Computed values

Calculations on Li2AcBSe4 (space group I-42m) with r2SCAN+D3(BJ)-ATM yield an average electronic part of the relative permittivity of 5.994 and a direction-averaged n(0) of 2.448. Calculations on Mo2NbSb (molybdenum niobium antimonide) (space group P42/mmc) with r2SCAN yield a density of states within about 0.2 eV of the Fermi energy of 0.517 states/eV per atom. Calculations on B4P3Sb (space group P3m1) with BEEF-vdW yield a mean atomic volume of 13.3 Å3/atom. Calculations on In2Al2SbAs3 (space group P-4m2) with LDA yield a mean atomic volume of 26.2 Å3/atom. With r2SCAN, we obtain for intermetallic Ta5Zn (space group P-62m) a ρ of 15.12 g/cm3, a mean nearest-neighbour (NN) spacing of 2.901 Å, a unit-cell edge length a of 5.033 Å, a unit-cell edge length c of 4.857 Å and a ⟨d⟩ from the Ta site to its 12 NNs of 2.928 Å. With PBEsol, we obtain for HfZrGe2O8 (space group I-4) a ρ of 7.293 g/cm3, a mean nearest-neighbour (NN) spacing of 1.838 Å, a unit-cell edge length a of 4.856 Å, a unit-cell edge length c of 10.49 Å, an average distance between Zr and its 8 nearest neighbours of 2.196 Å and an average distance between Hf and its 8 nearest neighbours of 2.179 Å. With PBEsol, we obtain for YRhH6 (space group R-3m) (remark: without LO-TO splitting) an ω_max(Γ) of 1999 cm^-1. Calculations on Cs2ZrSe3 (space group Cmcm) with PBEsol yield a lowest q = 0 optical phonon frequency ν_opt (minus sign if imaginary) of 25.93 cm^-1. Calculations on intermetallic TiPtHg (space group P4/nmm) (strained +1.2% in shear between [100] and [001]) with optB86b-vdW yield a calculated bandgap energy of 0.00 eV. With PBEsol, we obtain for W3Rh (space group Immm) a bulk modulus B_0 of 307 GPa. Calculations on thorium nitride bromide (ThNBr) (space group P4/nmm) (-0.5% (001) biaxial strain) with r2SCAN yield a lowest q = 0 optical phonon frequency ν_opt (minus sign if imaginary) of 70.32 cm^-1. Calculations on Sn6AsP5 (space group Cm) with rev-vdW-DF2 (remark: doubtful: it includes the strain energy of another functional's geometry) yield a formation energy referenced to the C2/m phases of SnP and SnAs of 2.199 meV atom⁻¹. With PBEsol, we obtain for B3PAsSb (space group P3m1) (-2.25% (0001) biaxial strain) a mean atomic volume of 13.7 Å3/atom. As measured, LiTaO3 (R3c) has a band gap of 4.7 eV. With HSE06, we obtain for lithium metatantalate (LiTaO3) (space group C2/m) a calculated bandgap energy of 5.17 eV. Calculations on LuScCu2O4 (lutetium scandium copper oxide) (space group P-3m1) with r2SCAN+D3(BJ) yield an electron band mass of 0.94 m0. With r2SCAN, we obtain for Ga2TeS (space group R3m) a lowest q = 0 optical phonon frequency ν_opt (minus sign if imaginary) of 69.69 cm^-1. Calculations on Sc2InAlN4 (scandium indium aluminum nitride) (space group P4mm) with HISS yield an electron band mass of 0.34 m0. With HSEsol, we obtain for Si5C (space group P3m1) (at 2 GPa) a lowest q = 0 optical phonon frequency ν_opt (minus sign if imaginary) of 101.7 cm^-1. Calculations on NaAgLiSb (sodium silver lithium antimonide) (space group P63mc) (+1% biaxial strain in (0001), no Poisson relaxation) with WC yield a calculated bandgap energy of 0.00 eV. Calculations on Ge3Si (space group P3m1) (-2% (0001) biaxial strain) with r2SCAN yield a mean atomic volume of 21.3 Å3/atom. With PET-OMat-S (machine-learned potential), we obtain for CuAl4 (space group R-3m) a bulk modulus B_0 of 88 GPa. Calculations on Cd6S2Te3Se (space group Cm) with PBEsol yield a ρ of 5.570 g/cm3, a mean nearest-neighbour (NN) spacing of 2.632 Å, a unit-cell edge length a of 22.79 Å, a b-axis lattice constant of 4.390 Å, a unit-cell edge length c of 7.577 Å and a β angle of the conventional unit cell of 109.3 deg. With LDA, we obtain for KGaSnSeS3 (space group P1) (remark: doubtful) a hole effective mass (harmonic mean over directions) of 1.061 m0. Calculations on L12 TaIr3 (at 4 GPa) with r2SCAN yield a density of states within about 0.2 eV of the Fermi energy of 0.305 states/eV per atom and an average v_F of 6.787 10⁵ m/s. Experimentally, PbBr2 (Pnma) has an optical gap of 3.93 eV (8 K, two-photon excitation spectroscopy). Calculations on cotunnite-type lead dibromide with HSE06 yield a calculated bandgap energy of 4.09 eV. With HSE06, we obtain for SnGe4 (space group R3m) (-1.6% uniaxial strain along [0001]) a calculated bandgap energy of 0.00 eV. Calculations on Ga2Al3P2Sb3 (space group R3m) (at 3 GPa) with r2SCAN yield a lowest q = 0 optical phonon frequency ν_opt (minus sign if imaginary) of 37.40 cm^-1. Calculations on CrFeF6 (chromium iron fluoride) (space group R-3) with PBEsol (remark: not the ground state) yield an enthalpy of formation of -2.35 eV atom⁻¹. With N12, we obtain for intermetallic MgMnAl (space group Pmmm) a mean atomic volume of 17.3 Å3/atom. Calculations on MnFe2Si (space group Fm-3m) (+1.5% uniaxial strain along [001]) with HSE06 (remark: doubtful) yield a strain energy per atom of -23.23 meV atom⁻¹ and a uniaxial stress (tension positive) of -12.67 GPa. With PBEsol, we obtain for MgZnCuInS4 (space group I-4) (+4.5% shear strain between [001] and [110]) (remark: doubtful) an average electronic part of the relative permittivity of 7.049 and a direction-averaged n(0) of 2.655. With DD-RSH-CAM, we obtain for Mg3NiO4 (magnesium nickel oxide) (space group Pm-3m) a largest local spin magnetic moment μ_spin of 1.818 μB.